r²SCAN+SOC predicts that CuAsSe (P-3m1) has a formation energy per atom of -0.11 eV atom⁻¹.

HSE06 predicts that Mg2SnSiO6 (R3) (remark: doubtful: it includes the strain energy of another functional's geometry) has an alloy formation enthalpy from the R-3 parent compounds MgSiO<sub>3</sub> and MgSnO<sub>3</sub> of 37.06 meV/atom.

LDA gives ordered Ta<sub>0.75</sub>Nb<sub>0.25</sub>Ru (Imm2) a DOS near E<sub>F</sub> (about ±0.4 eV) of 0.886 states/eV per atom.

LDA gives Sc<sub>3</sub>GeO (Pm-3m) (in the Sc<sub>3</sub>SnO lattice) a DOS near E<sub>F</sub> (about ±0.2 eV) of 0.947 states/eV per atom.

LDA gives ZrMoHfCN<sub>2</sub> (Cmcm) a computed band gap E<sub>g</sub> of 0.00 eV.

r²SCAN predicts that Ta2Ti3Ge (R-3m) (on the lattice of Ta2V3Ge) has a product of resistivity and electron mean free path along the c direction of 14.56 10⁻¹⁶ Ω m².

EV93 gives ordered AuAl<sub>0.5</sub>Ga<sub>0.5</sub>S<sub>2</sub> (I-4) (remark: doubtful) a ⟨ε<sub>∞</sub>⟩ of 7.473 and an orientationally averaged refractive index in the long-wavelength limit of 2.734.

HSE06 predicts that Hf3Ru2Pd (P4/mmm) has a computed band gap E<sub>g</sub> of 0.00 eV.

r²SCAN predicts that GeTi3O8 (P2/m) has a Debye temperature derived from elastic moduli of 794.0 K.

TM gives MgMoN2 (P63/mmc) (-2% uniaxial strain along [0001]) a volume of 9.5 Å3/atom. As measured, unstrained MgMoN2 (P63/mmc) has a volume of 9.68 Å³/atom (298 K, diffraction).

DSH predicts that ordered In<sub>0.25</sub>Ga<sub>0.5</sub>Al<sub>0.25</sub>As (Amm2) (-1% strain applied along the [100] axis) has a computed band gap E<sub>g</sub> of 1.38 eV.

WC predicts that W<sub>5</sub>Ti<sub>2</sub> (R-3m) has a DOS near E<sub>F</sub> (about ±0.2 eV) of 0.825 states/eV per atom.